compound, symmetry, theory, result, measured
V5Al2, C2/m, r2SCAN, shortest V–V bond length 2.48 Å; nearest-neighbour V–Al distance 2.69 Å, -
La2NbIr4Ge3, P-4m2, r2SCAN, bulk modulus 163 GPa, -
monoclinic Cu2GeF8, C2/m, r²SCAN+rVV10, calculated logarithmic volume derivative of the minimum direct bandgap 0.88 eV; log-log slope of magnetic moment versus volume 0.08; K 33.3 GPa, -
trigonal Ga2Rh2Ge, P-3m1, r2SCAN, σ_abs/V for a small spherical nanoparticle in water at λ = 400–700 nm 15 μm²/μm³; σ_abs/V for a small spherical nanoparticle in water at λ = 700–1350 nm 9.1 μm²/μm³, -
VSe2F5, P-1, r²SCAN+U+rVV10, bulk modulus 36 GPa, -
triclinic C5H6AgN3O3, P1, r²SCAN+rVV10, atomic volume 10 A^3/atom, "volume = 10.51 Å³/atom (173 K, diffraction)"
rhombohedral Ga7Ag2La3, R-3m, r2SCAN, σ_abs/V for a small spherical nanoparticle in water at λ = 400–700 nm 11 μm²/μm³; σ_abs/V for a small spherical nanoparticle in water at λ = 700–1350 nm 3.4 μm²/μm³, -
monoclinic Nb3Rb2Cl9, C2/m, r²SCAN+rVV10, electron density-of-states effective mass 14 m₀; conduction band effective density of states Nc at 300 K 1.3e+21 per cm³; gap to the next-higher conduction band 0.00 eV; effective hole mass 11 m₀; valence-band density-of-states effective mass 6.3 m₀; effective valence band density of states (300 K) 4e+20 per cm³, -